DFT results

| Crystal | Symmetry | System | experiment | Functional | Volume [Å³ per atom] |
|---|---|---|---|---|---|
| trigonal HfO6Sn2 | P-31m, #162 | -1.2% [0001] uniaxial strain | - | GGA-PBEsol | 12 |
| hexagonal Ni2Ta | P6/mmm, #191 | - | Ni2Ta (I4/mmm): volume = 13.23 Å³/atom (diffraction) | HSE | 13 |
| Ti3B2 | P4/mbm | - | - | GGA-PBEsol | 11 |
| purple plague (AuAl2) | Fm-3m | - | volume = 18.00 Å³/atom (diffraction) | rMS-RPBEl | 18 |
| rhombohedral As2B4PSb | R3m, #160 | - | - | GFN1-xTB (tight binding) | 14 |
| monoclinic Nb2O8SrTi | C2/m, #12 | - | - | SevenNet-0 (machine-learned potential) | 16 |
| double perovskite Cl6Cs2LiLu | - | - | - | LDA | 25 |
| Au8Al | I4/mmm | - | - | SevenNet-l3i5 (machine-learned potential) | 18 |
| tetragonal CsOSbSr2 | P4/mmm, #123 | - | - | GGA-PBEsol | 29 |
| AgZn2Ga | R3m | - | - | LDA | 15 |
| orthorhombic MoNb2Pt | Immm, #71 | - | - | GGA-PBEsol | 16 |
| tetragonal N3YZr2 | I4/mmm, #139 | - | - | r²SCAN | 13 |
| monoclinic CdHg2S5SeZn3 | Cm, #8 | (001) biaxial strain, ε = +1.2% | - | PET-MAD-S 1.6+D3(BJ) (machine-learned potential) | 23 |
| rhombohedral Pb5S2Se3 | R-3m, #166 | - | - | PET-OMAD-S (machine-learned potential) | 27 |
| cubic IrMgRuTi | F-43m, #216 | (111) biaxial strain, ε = -2% | - | r2SCAN+rVV10 | 14 |
| tetragonal LiN2Ta | I-42d, #122 | - | - | r²SCAN | 13 |